DFT results

* karrooite (MgTi₂O₅), at 5 GPa: DFT-PBEsol calculated band gap 2.8 eV [expt.: MgTi2O5 (pseudobrookite, Cmcm) at ambient pressure: band gap = 3.4 eV]
* GeTi2O6 (C222): hybrid DFT (HSE06) calculated band gap 5.4 eV
* alpha-cristobalite GeO2 (P41212): PBE+D3(BJ) calculated band gap 3.1 eV [expt.: GeO2 (rutile, P42/mnm): band gap = 4.68 eV]
* WMo₂N₃ (No. 164), -3% strain applied along the [11̄00] axis: DFT-PBEsol calculated band gap 0.0 eV
* PbCaSn₂O₆ (No. 123), at 8 GPa: RPBE calculated band gap 2.1 eV
* Sr₂HfRuO₆ (No. 87): optB86b-vdW calculated band gap 0.0 eV
* Zn6S3SeTe2 (P3m1), +0.8% biaxial strain in the (0001) plane: HSE06@PBE calculated band gap 1.3 eV
* SiS₂ (No. 122), in the unit cell of GeS₂: GLLB-SC calculated band gap 5.5 eV
* Al₄PAs₂Sb (No. 6): DFT (LDA) calculated band gap 0.7 eV
* La₂FeAlO₆ (No. 123), at 3 GPa: TPSS calculated band gap 0.0 eV
* ZnSbBiS (No. 129), at 3 GPa: DFT-PBEsol calculated band gap 0.0 eV
* CaGa₂P₂ (No. 194): HSE06@PBE calculated band gap 0.8 eV
* NaGeNO (No. 29), shear strain of +3% between the [001] and [010] directions: HSEsol calculated band gap 4.4 eV
* HfZr₄NbN₆ (No. 8): BLYP calculated band gap 0.0 eV
* Sn4S5Se3 (Cm), -0.8% uniaxial strain along [100]: DFT-PBEsol calculated band gap 0.4 eV [expt.: unstrained SnS1.25Se0.75 (alloy, P-3m1): optical gap = 1.71 eV (300 K, piezoreflectance)]
* wurtzite GaAs (No. 186): HSE06@PBE calculated band gap 0.8 eV [expt.: GaAs (F-43m): band gap = 1.42 eV (298 K, direct)]
* 2H-InAs: r²SCANh calculated band gap 0.7 eV [expt.: InAs (wurtzite, P63mc): band gap = 0.48 eV (nanostructure, 10 K, polarized photocurrent spectroscopy)]
* PbCaZrNbO₆ (No. 216): DFT-PBE calculated band gap 0.0 eV
* PdRu3Ge2Si2 (Pm): DFT (r2SCAN) calculated band gap 0.0 eV
* ZnSiN2 (P3m1), +2% uniaxial strain along [0001], other dimensions held: GW (G0W0@PBE) calculated band gap 1.6 eV
* GaSnO2 (R-3m), at 7.5 GPa: DFT-PBEsol calculated band gap 0.0 eV
* BiNbO₄ (No. 65): DFT-PBEsol calculated band gap 1.5 eV [expt.: BiNbO4 (Pnna): band gap = 3.08 eV (powder, diffuse reflectance)]
* Ag₂PbGeSe₄ (No. 40): DFT-PBEsol calculated band gap 0.5 eV
* R-phase BiFeO₃, at 3 GPa: PBEsol+U calculated band gap 2.2 eV
* PtNiGe2 (Pmn21), -1% biaxial strain in the (001) plane: r²SCAN+rVV10 calculated band gap 0.0 eV
* TiC₂O₆ (No. 5): DFT-PBE calculated band gap 3.3 eV
* MgSnO₂ (No. 99): PBE+D3 calculated band gap 1.5 eV
* PbSnO3 (P4mm): HSEsol calculated band gap 2.6 eV [expt.: PbSnO3 (Fd-3m): band gap = 2.8 eV (powder, UV-vis diffuse reflectance)]
* GeSi3 (Fmm2), -0.5% uniaxial strain along [001]: DFT-PBEsol (remark: doubtful: the gap is so narrow that the bands may be crossed or inverted) calculated band gap 0.0 eV
* W₂MoO₉ (No. 65), biaxial ε∥ = +2.4%, (001) plane: MS2 calculated band gap 0.4 eV
* Cd₂AsCl (No. 156): B3PW91 (remark: doubtful: the run may have ended in a false, metastable or unconverged electronic or spin state) calculated band gap 0.5 eV
* HfSi3O8 (C2/m), on the lattice of GeSi3O8: SCAN calculated band gap 4.2 eV